orthorhombic LaCuInGa2 [Imm2] was studied in PBEsol, where its formation energy per atom equals -0.52 eV atom⁻¹.
AgNiSn [F-43m] was studied in PET-OMat-S (machine-learned potential), where its formation energy per atom equals -0.02 eV atom⁻¹.
Sc2Zn2O5 [P-3m1] was studied in AM05 (remark: doubtful), where its hole effective mass mh* harmonically averaged over directions equals 1.270 m0.
Within MACE-MPA-0 (machine-learned potential), rhombohedral MoCo2CuAl4 [R-3m] (remark: without LO-TO splitting) is found to have a highest phonon wavenumber at q = 0 (without LO–TO splitting) of 323 cm⁻¹.
IrRhSi2 [P21/m] (-0.5% biaxial strain in the (010) plane) was studied in r2SCAN, where its mean atomic volume equals 13.9 Å³ per atom.
orthorhombic Sr2Cu2O5 [Pbam] was studied in PET-OMAD-S (machine-learned potential), where its mean atomic volume equals 12.1 Å³ per atom.
NiAu3In [I4mm] was studied in PBEsol+DMFT, where its largest long-lived d-shell local moment in the paramagnetic state equals 0.343 μ_B, its max. d-shell μ_inst equals 1.007 μ_B and its quasiparticle mass renormalization equals 1.788.
Within r2SCAN, cubic Rb3CrTe4 [I-43m] (biaxial ε∥ = -0.5%, (001) plane) is found to have a mean atomic volume of 41.5 Å³ per atom.
Within r2SCAN, BiAgSeTe [R-3m] is found to have an electron band mass of 0.14 m0.
Within ωB97X, cubic Kr [Im-3m] is found to have a computed Eg^dir of 12.93 eV. When Kr (solid, Fm-3m) is measured, the band gap is 11.7 eV (from Wannier series limit, n=2 and 3 lines, optical exciton series).
Within HISS, MnPd2In [Fm-3m] (+1% biaxial strain in the (001) plane) is found to have a density of states within about 0.2 eV of the Fermi energy of 0.304 states/eV per atom, a DOS spin polarization near EF of -13.46 % and a maximum local spin moment of 4.556 μ_B. Measurements on unstrained MnPd2In (Fm-3m) find an ordered moment of 4.3 μB (powder, for Mn, neutron diffraction).
trigonal Hf2SnV2Se10 [P-3m1] was studied in r2SCAN+rVV10, where its mean atomic volume equals 23.6 Å³ per atom.
orthorhombic Sc2Co2Al [Immm] was studied in r2SCAN, where its density of states within about 0.2 eV of the Fermi energy equals 0.787 states/eV per atom, its Hill shear modulus equals 39.13 GPa, its VRH-averaged elastic modulus E equals 106.2 GPa, its VRH Poisson's ratio equals 0.356, its polycrystalline P-wave velocity equals 5.937 km/s and its speed of sound (shear waves, polycrystal) equals 2.804 km/s.
Within r2SCAN, tetragonal CuAgB2Se4 [I-4] (+1.5% (001) biaxial strain, out-of-plane dimension fixed) is found to have an energy relative to the unstrained structure of 4.665 meV per atom and an average in-plane stress (σxx + σyy)/2 (tensile > 0) of 2.749 GPa.
Cd2Zn4SeTe5 [P3m1] was studied in PBEsol, where its formation energy per atom equals -0.40 eV atom⁻¹.
tetragonal Sc2Pd3Ag [P4mm] was studied in r2SCAN, where its mass density equals 8.270 g/cc, its mean nearest-neighbour distance equals 2.786 Å, its unit-cell parameter a equals 3.416 Å, its c equals 8.896 Å and its mean Sc-site bond distance (CN = 10) equals 2.856 Å.